Simulation summary

With DD-r2SCANH, we obtain for HgLiCsTe₂ in I4̄m2 a theoretical smallest direct gap of 1.707 eV.
With hybrid DFT (HSE06), we obtain for bismuth oxytelluride (Bi₂O₂Te) in I4/mmm ((110) biaxial strain, ε = -1.6%) a theoretical smallest direct gap of 1.656 eV, an energy relative to the unstrained cell of 5.397 meV/atom and a mean in-plane stress, positive in tension of -2.785 GPa.
Measurements on SiC (cubic, F-43m) find a smallest direct gap of 6.0 eV (300 K). Calculations on silicon carbide (SiC) in Pmm2 with PBEsol+SOC yield a theoretical smallest direct gap of 0.432 eV.
As measured, BeSe (zincblende, F-43m) has a smallest direct gap of 5.5 eV (direct gap at zone centre). Calculations on wurtzite BeSe in P63mc with MVS yield a theoretical smallest direct gap of 5.222 eV.
As measured, unstrained LiNbO3 (R3c) has a smallest direct gap of 4.0 eV (single crystal, 298 K, direct transition). With LC-ωPBE, we obtain for ferroelectric LN ((0001) biaxial strain, ε = -2%) a theoretical smallest direct gap of 10.62 eV.
With ωB97X, we obtain for Mg2ZnO3 in P4/nmm (-1.5% uniaxial strain along [100]) a theoretical smallest direct gap of 10.04 eV.
Experimentally, unstrained CdSe (hexagonal, P63mc) has a band gap of 1.75 eV. With evGW@r2SCAN, we obtain for cadmoselite (cadmium selenide) (+1% uniaxial strain parallel to [11̄00]) a theoretical smallest direct gap of 1.627 eV.
With PBE0, we obtain for Mg₂SO in Cmmm (under +5.4% shear between [010] and [100]) a theoretical smallest direct gap of 3.979 eV.
Calculations on YLiSTe in P3m1 with LDA+SOC yield a theoretical smallest direct gap of 2.047 eV.
When unstrained WS2 (3R, R3m) is measured, the smallest direct gap is 2.06 eV (77 K, A exciton transition energy, exciton binding not added). Calculations on 3R-tungsten disulphide ((0001) biaxial strain, ε = +4.5%) with HSE12s yield a theoretical smallest direct gap of 1.613 eV.
Calculations on LuBa₂PO₆ in Fm3̄m (under biaxial strain of +1.6% in the (001) plane, other dimensions fixed) with hybrid DFT (HSE06) yield a theoretical smallest direct gap of 5.972 eV, an energy relative to the unstrained cell of 7.660 meV/atom and a mean in-plane stress, positive in tension of 5.861 GPa.
Calculations on BaCdOPo in P63mc with hybrid DFT (HSE06) yield a theoretical smallest direct gap of 1.521 eV.
Calculations on AuBa₂P in R3m with evGW0@r2SCAN yield a theoretical smallest direct gap of 1.390 eV.
With optB88-vdW, we obtain for Mg4ZnS2Se3 in Imm2 a theoretical smallest direct gap of 2.521 eV.
Calculations on lead diselenide (PbSe₂) in Pa3̄ with TASK yield a theoretical smallest direct gap of 1.371 eV.
With hybrid DFT (HSE06), we obtain for potassium niobium oxide (KNbO₃) in Amm2 (under +3.38% shear between [001] and [100]) a theoretical smallest direct gap of 4.488 eV.
With hybrid DFT (HSE06), we obtain for RhAsTe in P2₁3 a theoretical smallest direct gap of 1.402 eV.
Calculations on Al₅InN₆ in P31m (in the unit cell of GaAl₅N₆) with DD-RSH-CAM yield a theoretical smallest direct gap of 5.461 eV.
Calculations on Ga₃AlIn₂Sb₆ in P1 with hybrid DFT (HSE06) yield a theoretical smallest direct gap of 0.726 eV and a hole mass (harmonic mean over directions) of 0.092 m_e.
With DD-RSH-CAM, we obtain for K2PtF4Cl2 in I4/mmm a theoretical smallest direct gap of 6.024 eV.
Calculations on Fr2Na3I2Br3 in C2/m with DD-PBE0 yield a theoretical smallest direct gap of 5.992 eV.
With PBE0, we obtain for Al₂CaSrSi₂O₈F₂ in C2 (under biaxial strain of -2.25% in the (010) plane, other dimensions fixed) a theoretical smallest direct gap of 8.236 eV.
Calculations on RuZrLiP in F4̄3m with DFT (LDA) yield a theoretical smallest direct gap of 1.996 eV.
In experiments on unstrained CdSnAs2 (I-42d), the band gap is 0.26 eV. With HISS, we obtain for chalcopyrite cadmium tin arsenide in I4̄2d (+2% uniaxial strain parallel to [110]) a theoretical smallest direct gap of 0.558 eV.
Calculations on ordered Si₀.₅Ge₀.₂₅Sn₀.₂₅ in P3m1 (external pressure of 0.5 GPa) with hybrid DFT (HSE06) (remark: doubtful) yield a theoretical smallest direct gap of 0.318 eV.
Calculations on Ti₂CaSrN₄ in P4mm with DFT (LDA) yield a theoretical smallest direct gap of 0.724 eV.
With hybrid DFT (HSE06), we obtain for GaInCu₂Se₄ in I4̄ a theoretical smallest direct gap of 1.112 eV.
With PBE0-1/3, we obtain for defect zinc-blende Si₃P₄ ((110) biaxial strain, ε = -0.75%) a theoretical smallest direct gap of 2.109 eV.
Calculations on GaSc₂N₃ in C2/m with DFT (PBEsol) yield a theoretical smallest direct gap of 1.073 eV.
With HISS, we obtain for ZnSc2SnN4 in I-4 a theoretical smallest direct gap of 4.492 eV.
Experiment gives Cd0.4Zn0.6Te (alloy, zinc blende, F-43m) an optical gap of 1.7 eV (film, direct; thermally evaporated, annealed at 400 C in Ar, UV-VIS-NIR spectroscopy). Calculations on ordered Cd₀.₄Zn₀.₆Te in I4̄m2 (under +3.6% shear between [100] and [001]) with DFT (PBEsol) yield a theoretical smallest direct gap of 0.833 eV.
Calculations on Hf₂MgCaO₆ in Imm2 with DD-PBE0 yield a theoretical smallest direct gap of 6.159 eV.